DFT results

Crystal, Space group, Case, Method, Computed energy band gap [eV], measured
CaIrS2O, "Cmcm, No. 63", at 7.5 GPa, r²SCAN0, 0.00, -
wurtzite BAs, "P63mc, No. 186", -, PBE0, 2.49, "BAs (zincblende, F-43m): band gap 1.83 eV (single crystal, UV-Vis transmission)"
Ge2STe, R3m, +0.5% biaxial strain in the (10-10) plane, HSE06@PBE, 0.49, -
Na3As-type Rb3As, "P63/mmc, No. 194", -, DFT (PBE), 0.00, -
Al2NP, "R3m, No. 160", -3% biaxial strain in the (0001) plane, DFT (PBEsol), 0.00, -
ordered Hf0.25Zr0.75O2, "Pmm2, No. 25", +3% biaxial strain in the (010) plane, optB88-vdW, 4.13, -
CO2, "P6222, No. 180", -, r2SCAN meta-GGA, 6.94, -
ReMoO6, -, "two-dimensional (2D) nanosheet, on the lattice of WMoO6", DFT-LDA, 0.00, -
Ti2SnO6, C222, on the lattice of Ti2GeO6, DFT (PBE), 3.65, -
CsGeI2Br, "Pmmm, No. 47", +2% biaxial strain in the (001) plane, r2SCAN meta-GGA, 1.76, -
ordered MoSe0.5Te1.5, "P3m1, No. 156", -1% biaxial strain in the (0001) plane, GW (G₀W₀@PBE), 1.02, -
Ba2TiSnO6, "P4/mmm, No. 123", +1.5% biaxial strain in the (001) plane, DFT (PBEsol), 1.89, -